Simulation summary

compound & symmetry & system & theory & result & experiment \\
\hline
monoclinic WRu$_{2}$ & C2/c & - & r2SCAN meta-GGA & lattice constant a 5.400 Å; lattice constant b 5.399 Å; lattice constant c 12.10 Å & - \\
monoclinic Cd$_{3}$Ga$_{2}$GeO$_{8}$ & Cm & - & r2SCAN meta-GGA & lattice constant a 18.07 Å; lattice constant b 3.218 Å; lattice constant c 5.887 Å & - \\
TiRh3 & Pm-3m & Y substituting for Rh, 1 in 24 & r2SCAN meta-GGA & lattice constant a 3.857 Å; mean distance from the doped site to its 12 nearest neighbours 2.838 Å; change in volume per atom 2.845 % & - \\
W2GaSi3 & P4mm & - & r2SCAN meta-GGA & lattice constant a 3.218 Å; lattice constant c 8.031 Å & - \\
tetragonal ordered In$_{0.8}$Ga$_{0.2}$P & I$\bar{4}$ & - & HSE06 hybrid DFT & lattice constant a 9.185 Å; lattice constant c 5.815 Å; density 4.629 g/cm³; mean distance to the nearest neighbour 2.464 Å; shortest distance between two atoms 2.385 Å & - \\
double perovskite Ba$_{2}$ScTaO$_{6}$ & - & - & HSE06 hybrid DFT & lattice constant a 8.227 Å; density 7.115 g/cm³; mean distance to the nearest neighbour 2.190 Å; mean distance from Ba to its 12 nearest neighbours 2.909 Å & a = 8.226 Å (powder, synchrotron X-ray diffraction) \\
orthorhombic CoNi$_{5}$ & Cmmm & palladium atom occupying a nickel lattice site (PdNi) (site 2 of 3), 1 in 30 & DFT (PBEsol) & lattice constant a 3.482 Å; lattice constant b 10.46 Å; lattice constant c 3.472 Å; mean distance from the doped site to its 12 nearest neighbours 2.509 Å; change in volume per atom 1.300 % & - \\
rhombohedral BaNi$_{2}$Ge & R$\bar{3}$m & iron atom occupying a nickel lattice site (FeNi), 1 in 16 & r2SCAN meta-GGA & lattice constant a 4.141 Å; lattice constant c 16.68 Å; mean distance from the doped site to its 6 nearest neighbours 2.446 Å; change in volume per atom 0.879 % & - \\
monoclinic HfSi$_{2}$ & C2/c & antimony atom occupying a silicon lattice site (SbSi) (next to 4 Hf and 4 Si), 1 in 20 & r2SCAN meta-GGA & lattice constant a 3.688 Å; lattice constant b 14.69 Å; lattice constant c 3.661 Å; mean distance from the doped site to its 8 nearest neighbours 2.795 Å; change in volume per atom 2.096 % & - \\
MgGeNb2O8 & Cm & Sn substituting for Nb (site 2 of 2), 1 in 8 & r2SCAN meta-GGA & lattice constant a 12.46 Å; lattice constant b 3.831 Å; lattice constant c 6.603 Å; mean distance from the doped site to its 6 nearest neighbours 2.047 Å; change in volume per atom 0.566 % & - \\
rhombohedral Ca$_{4}$LaY$_{3}$Te$_{8}$ & R$\bar{3}$m & bromine atom occupying a tellurium lattice site (BrTe) (next to 3 Ca, 1 La and 2 Y), 1 in 16 & r2SCAN meta-GGA & lattice constant a 8.828 Å; lattice constant c 22.05 Å; mean distance from the doped site to its 6 nearest neighbours 3.254 Å; change in volume per atom -0.535 % & - \\
Ga4AlAs5 & Cm & - & r2SCAN meta-GGA & lattice constant a 13.30 Å; lattice constant b 4.010 Å; lattice constant c 9.819 Å; density 4.960 g/cm³; mean distance to the nearest neighbour 2.453 Å; β of the conventional cell 119.5 ° & - \\
cubic WPd$_{12}$ & Im$\bar{3}$ & - & r2SCAN meta-GGA & lattice constant a 7.384 Å & - \\
HfRh4Zn2Si & P4/mmm & - & r2SCAN meta-GGA & lattice constant a 4.177 Å; lattice constant c 6.381 Å & - \\
NpB12 & Fm-3m & - & DFT (PBEsol) & lattice constant a 7.413 Å & - \\
wurtzite CdTe & P6$_{3}$mc & - & HSE06 hybrid DFT & lattice constant a 4.637 Å; lattice constant c 7.597 Å & a = 4.57, c = 7.47 Å \\
SrIr4Ga2Ge4 & I-42m & - & r2SCAN meta-GGA & lattice constant a 6.685 Å; lattice constant c 8.932 Å; density 10.70 g/cm³; mean distance to the nearest neighbour 2.495 Å; shortest distance between two atoms 2.370 Å & - \\
tetragonal ordered In$_{0.5}$Al$_{0.5}$As$_{0.25}$Sb$_{0.75}$ & P$\bar{4}$m2 & - & r2SCAN meta-GGA & lattice constant a 4.410 Å; lattice constant c 12.48 Å & - \\
NbHfO4 & No. 113 & phosphorus substituting for oxygen (next to 2 Hf and 1 Nb), 1-in-16 replacement & r2SCAN meta-GGA & lattice constant a 4.947 Å; lattice constant c 6.320 Å; mean distance from the doped site to its 3 nearest neighbours 2.391 Å; change in volume per atom 5.084 % & - \\
Sr2NiZn2P3 & P63/mmc & Cu substituting for Zn, 1 in 12 & r2SCAN meta-GGA & lattice constant a 4.001 Å; lattice constant c 23.19 Å; mean distance from the doped site to its 4 nearest neighbours 2.412 Å; change in volume per atom -0.406 % & - \\
monoclinic Nb$_{2}$WMo$_{8}$ & C2/m & - & r2SCAN meta-GGA & lattice constant a 16.23 Å; lattice constant b 3.169 Å; lattice constant c 7.113 Å; density 10.70 g/cm³; mean distance to the nearest neighbour 2.718 Å; β of the conventional cell 105.3 ° & - \\
trigonal Ti$_{3}$Nb$_{2}$W$_{2}$N$_{7}$ & P3m1 & lead atom occupying a tungsten lattice site (PbW) (site 2 of 2), 25% Pb & r2SCAN meta-GGA & lattice constant a 2.921 Å; lattice constant c 20.25 Å; change in volume per atom 5.272 % & - \\
orthorhombic Ag$_{5}$Cu$_{3}$ & Pmm2 & manganese atom occupying a copper lattice site (MnCu) (site 2 of 2), 1 in 12 & DFT (PBEsol) & lattice constant a 2.816 Å; lattice constant b 5.672 Å; lattice constant c 7.419 Å; mean distance from the doped site to its 12 nearest neighbours 2.710 Å; change in volume per atom 0.617 % & - \\
NdCoSi3 & I4mm & - & DFT (PBEsol) & lattice constant a 4.044 Å; lattice constant c 9.537 Å & - \\
tetragonal V$_{2}$CoGa & P4/mmm & aluminum atom occupying a cobalt lattice site (Al$_{Co}$), 1 in 8 & r2SCAN meta-GGA & lattice constant a 3.632 Å; lattice constant c 3.903 Å; mean distance from the doped site to its 12 nearest neighbours 2.672 Å; change in volume per atom 3.636 % & - \\
tetragonal Ni$_{6}$Zn$_{2}$N & P4/mmm & indium atom occupying a zinc lattice site (InZn), 1 in 8 & r2SCAN meta-GGA & lattice constant a 3.699 Å; lattice constant c 7.090 Å; mean distance from the doped site to its 12 nearest neighbours 2.637 Å; change in volume per atom 1.570 % & - \\
orthorhombic CdAs$_{2}$ & Pna2$_{1}$ & - & r2SCAN meta-GGA & lattice constant a 10.37 Å; lattice constant b 5.702 Å; lattice constant c 5.577 Å; density 5.284 g/cm³; mean distance to the nearest neighbour 2.483 Å; shortest distance between two atoms 2.403 Å & CdAs2 (tetragonal, I4122): density 5.88 g/cm³ \\
orthorhombic Co$_{2}$Cu$_{5}$ & Immm & - & DFT (PBEsol) & lattice constant a 2.451 Å; lattice constant b 3.609 Å; lattice constant c 17.51 Å; density 9.341 g/cm³; mean distance to the nearest neighbour 2.451 Å; mean distance from Co to its 12 nearest neighbours 2.498 Å & - \\
tetragonal ordered Cd$_{0.25}$Hg$_{0.375}$Zn$_{0.375}$S & P$\bar{4}$ & gallium atom occupying a cadmium lattice site (GaCd) (site 1 of 2), 1 in 4 & r2SCAN meta-GGA & lattice constant a 5.740 Å; lattice constant c 11.22 Å; mean distance from the doped site to its 4 nearest neighbours 2.323 Å; change in volume per atom -0.442 % & - \\
stannite Cu2CdSnSe4 & I-42m & Be substituting for Cu, 1 in 10 & r2SCAN meta-GGA & lattice constant a 5.844 Å; lattice constant c 11.49 Å; mean distance from the doped site to its 4 nearest neighbours 2.285 Å; change in volume per atom -0.110 % & - \\
tetragonal Pd$_{2}$Au & I4/mmm & zirconium atom occupying a gold lattice site (ZrAu), 1 in 9 & r2SCAN meta-GGA & lattice constant a 2.853 Å; lattice constant c 11.69 Å; mean distance from the doped site to its 12 nearest neighbours 2.812 Å; change in volume per atom 0.528 % & - \\
orthorhombic Rb$_{2}$PdF$_{3}$Cl & Amm2 & - & HSE06 hybrid DFT & lattice constant a 3.867 Å; lattice constant b 10.01 Å; lattice constant c 8.509 Å; density 3.727 g/cm³; mean distance to the nearest neighbour 2.280 Å; shortest distance between two atoms 1.965 Å & - \\